Calculated properties

revM11 gives Br4 Cs2 I2 Sn1 (space group I4/mmm) a theoretical energy band gap of 6.12 eV. Measurements on Br4 Cs2 I2 Sn1 (alloy, Fm-3m) find a band gap of 1.63 eV (film, from diffuse reflectance spectra). DFT-HSE06 gives Br1 Cl1 H4 O2 Zn1 (space group Cm) a volume of 14.2 Å3/atom. DFT-r2SCAN predicts that Hf2 Mo1 Si6 (space group C222) has a density of electronic states g(E) within roughly 0.2 eV on either side of the Fermi level of 0.225 states/eV per atom. HSE06+D3(BJ) predicts that Al1 Ga1 Se2 (space group Cm) (remark: doubtful) has a conduction-band effective mass of 0.57 m_0. r2SCAN+rVV10 gives CdI2-type GeI2 (space group P-3m1) a lowest ω_opt(Γ) (< 0 if imaginary) of 62.05 1/cm. optB86b-vdW gives Au2 Cl6 Ra1 (space group Immm) a volume of 27.9 Å3/atom. r2SCAN0 predicts that Mn2 O6 Zr1 (space group P-31m) (10 GPa) (remark: not the ground state) has a maximum spin magnetic moment on a single atom of 2.900 μ_B. r2SCANh predicts that C5 Si4 Ti1 (space group I-4) (+3.6% biaxial strain parallel to (001)) has a theoretical smallest direct gap of 2.983 eV. HISS predicts that Ca1 Ru2 Zr2 (space group I4/mmm) has a lowest ω_opt(Γ) (< 0 if imaginary) of 56.08 1/cm. PET-MAD-S 1.6+D3(BJ) (machine-learned potential) gives Ge1 O8 Sn3 (space group P-4m2) (2.5 GPa) (remark: without LO-TO splitting) a top zone-centre optical mode of 815 1/cm. DD-r2SCANH gives vacancy-ordered double perovskite Rb2PtBr6 a theoretical smallest direct gap of 3.366 eV. OFR2 predicts that C1 Si4 Sn1 (space group Imm2) has an enthalpy of formation of 0.33 eV atom⁻¹. LAK predicts that Al2 La1 Si2 Sr1 (space group P-3m1) has an enthalpy of formation of -0.53 eV atom⁻¹. LDA+SOC predicts that La1 Na1 S1 Se2 Sr1 (space group Cmcm) has a theoretical energy band gap of 1.63 eV. B1WC gives S1 Te1 W1 (space group P-3m1) (+1.6% biaxial strain parallel to (0001)) a theoretical energy band gap of 0.92 eV. DFT-PBEsol gives BaSrLi (space group I4mm) (remark: without LO-TO splitting) a top zone-centre optical mode of 232 1/cm. MACE-MPA-0 (machine-learned potential) gives Ag1 La1 O1 Se1 (space group P4/nmm) (-2% axial strain in the [001] direction) a volume of 19.9 Å3/atom. B3LYP predicts that Be3 Hg1 S3 Se1 (space group R3m) has a volume of 18.2 Å3/atom. DFT-PBEsol gives HfTi2GeC4 (space group P3m1) (remark: without LO-TO splitting) a top zone-centre optical mode of 707 1/cm. optB88-vdW gives Ir2 La1 Nb1 Ta1 (space group F222) a volume of 21.5 Å3/atom. DFT-HSE06 gives Al2 Hf1 Si1 (space group I4/mmm) a density of electronic states g(E) within roughly 0.2 eV on either side of the Fermi level of 0.314 states/eV per atom and an avg. Fermi velocity vF of 6.884 10⁵ m/s. PBEsol+SOC predicts that Pr1 Pt5 (space group P6/mmm) has a density of electronic states g(E) within roughly 0.2 eV on either side of the Fermi level of 1.997 states/eV per atom, a maximum spin magnetic moment on a single atom of 1.813 μ_B and a max. abs. orbital moment on a single atom of 1.911 μ_B. MACE-MPA-0 (machine-learned potential) predicts that Ce3GaN (space group Pm-3m) (remark: without LO-TO splitting) has a top zone-centre optical mode of 333 1/cm. DFT-PBEsol gives Nb3 Pt2 V3 (space group Pmm2) (using the Ta3Nb3Pt2 cell parameters) a magnetic moment per atom of 0.13 μB/atom. PET-MAD-S 1.6 (machine-learned potential) predicts that Ba1 I1 Se1 (space group Immm) (remark: without LO-TO splitting) has a top zone-centre optical mode of 277 1/cm. DFT-r2SCAN gives As1 Nb1 Si1 (space group P4/nmm) (using the NbSiSb cell parameters) a density of electronic states g(E) within roughly 0.2 eV on either side of the Fermi level of 0.233 states/eV per atom. SevenNet-0 (machine-learned potential) predicts that MoGeO2 (space group R-3m) (remark: doubtful: it relaxed to a cell whose proportions differ from the given one's by over 8%) has an elastic stiffness constant C44 of 33.24 GPa, a Poisson's ratio (Voigt–Reuss–Hill average) of 0.294, an aggregate compressional wave velocity VP of 4.618 km/s, a transverse elastic wave velocity in the polycrystal of 2.492 km/s and a Debye temperature (elastic) of 345.1 K. MACE-MPA-0 (machine-learned potential) gives CaPb2SnTe4 (space group P4/mmm) (+2.4% biaxial strain in the (001) plane) a strain energy of 11.12 meV/atom and a mean biaxial stress (tension positive) of 2.051 GPa. DFT-PBEsol gives Hg3Se2Te (space group Imm2) (remark: without LO-TO splitting) a top zone-centre optical mode of 172 1/cm. r2SCAN-L predicts that F6 Fr2 Hf1 (space group P-3m1) has an enthalpy of formation of -3.58 eV atom⁻¹. DFT-r2SCAN gives TiNbRu3Ga (space group Amm2) (-3% uniaxial strain along [001]) a lowest ω_opt(Γ) (< 0 if imaginary) of 133.6 1/cm. mTASK gives CdBiS2I (space group C2/m) a hole effective mass mh* harmonically averaged over directions of 0.593 m_0.